DFT results

| Compound | Symmetry | Case | Method | Remark | Mean atomic volume [Å³/atom] | lab value |
|---|---|---|---|---|---|---|
| lanthanum niobate (LaNbO<sub>4</sub>) | P-4m2 | - | DFT (PBE) | - | 13 | LaNbO4 (C2/c): volume = 13.85 Å³/atom (diffraction) |
| Fe<sub>2</sub>MnNi<sub>3</sub>B<sub>6</sub> | Amm2 | - | DFT (PBEsol) | - | 8 | - |
| TiMoAl<sub>6</sub> | P4/mmm | (001) biaxial strain, ε = -2.4% | EAM (force field) | - | 17 | - |
| cubic SrHfO3 | Pm-3m | - | optB88-vdW | - | 14 | - |
| InAlCO | P3m1 | (0001) biaxial strain, ε = +2.4% | DFT (PBEsol) | - | 14 | - |
| CdZn2Te3 | P3m1 | - | DFT-LDA | - | 29 | - |
| BaZrTe3 | P63/mmc | - | PET-MAD-S 1.6 (machine-learned potential) | - | 35 | - |
| Pb<sub>2</sub>HfSnO<sub>6</sub> | I4mm | - | DFT (PBEsol) | - | 14 | - |
| Hf<sub>3</sub>Nb<sub>2</sub>Cr<sub>3</sub>N<sub>8</sub> | Pm | (100) biaxial strain, ε = +1.5% | DFT (PBEsol) | - | 10 | - |
| technetium mononitride (TcN) | Pm-3m | at 3 GPa | MACE-MPA-0 (machine-learned potential) | - | 11 | - |
| ordered Ge<sub>1.5</sub>Si<sub>1.5</sub>N<sub>4</sub> | Pm | -0.75% uniaxial deformation along [010] | DFT (PBEsol) | - | 11 | - |
| HfAg<sub>3</sub>C | Pm-3m | - | DFT (PBEsol) | - | 16 | - |
| ordered Ge<sub>0.5</sub>Si<sub>0.5</sub>O<sub>2</sub> | P2<sub>1</sub>/c | -1% uniaxial deformation along [100] | DFT (PBE) | - | 9 | - |
| rock-salt titanium nitride | Fm-3m | (001) biaxial strain, ε = -3% | MEAM (force field) | - | 9 | unstrained TiN (Fm-3m): volume = 9.49 Å³/atom (diffraction) |
| InLi3S2 | Cmme | - | SevenNet-l3i5 (machine-learned potential) | - | 26 | - |
| LuGa<sub>2</sub>AlO<sub>6</sub> | R3 | 100% unlike-species pairs, R3 ordering | SevenNet-l3i5 (machine-learned potential) | - | 11 | - |
| CoNiSi4 | P4/mmm | -1% uniaxial strain along [001] | GFN1-xTB (tight binding) | - | 14 | - |
| PbGeCSi | P3m1 | at 3 GPa | DFT-LDA | - | 18 | - |
| CSi2 | P3m1 | - | r2SCAN meta-GGA | - | 13 | - |
| KBiF4 | R-3m | - | SevenNet-l3i5 (machine-learned potential) | - | 18 | - |
| LiMn<sub>2</sub>O<sub>3</sub> | C2/c | (100) biaxial strain, ε = +1% | MACE-MPA-0 (machine-learned potential) | not the ground state | 11 | - |
| Sr<sub>2</sub>NbPbO<sub>6</sub> | P4/mmm | - | DFT (PBEsol) | - | 15 | - |
| rock-salt barium oxide | Fm-3m | - | DFT-LDA | - | 20 | - |
| palladium thiophosphate (Pd<sub>3</sub>P<sub>2</sub>S<sub>8</sub>) | P-3m1 | (0001) biaxial strain, ε = -0.5% | PET-OMat-S+D3(BJ) (machine-learned potential) | - | 22 | unstrained Pd3P2S8 (P-3m1): volume = 22.54 Å³/atom (diffraction) |
| cuprous oxide (Cu<sub>2</sub>O) | Pn-3m | (111) biaxial strain, ε = -1.2% | PET-OMAD-S (machine-learned potential) | - | 13 | unstrained Cu2O (Pn-3m): volume = 12.96 Å³/atom (diffraction) |
| ordered Zr<sub>0.5</sub>Ti<sub>0.5</sub>O<sub>2</sub> | Pmn2<sub>1</sub> | (010) biaxial strain, ε = -1.6% | rigid-ion Morse (force field) | - | 19 | - |
| ScSbS3 | Cm | at 1 GPa | PET-OMat-S+D3(BJ) (machine-learned potential) | - | 20 | - |
| quartz (silica) | P3<sub>2</sub>21 | (0001) biaxial strain, ε = +0.5% | DFT (PBE) | - | 13 | unstrained SiO2 (P3121): volume = 12.58 Å³/atom (diffraction) |
| ordered Zr<sub>0.5</sub>Ti<sub>0.5</sub>Si<sub>2</sub> | Amm2 | - | DFT (PBEsol) | - | 15 | - |
| ZrMoN<sub>2</sub> | P-3m1 | 62% unlike-species pairs, P-3m1 ordering | DFT (PBEsol) | - | 11 | - |
| Au4PbSiP4 | Amm2 | - | vdW-DF2 | - | 23 | - |
| K4PtNiH4 | P4/mmm | - | DFT (PBEsol) | - | 19 | - |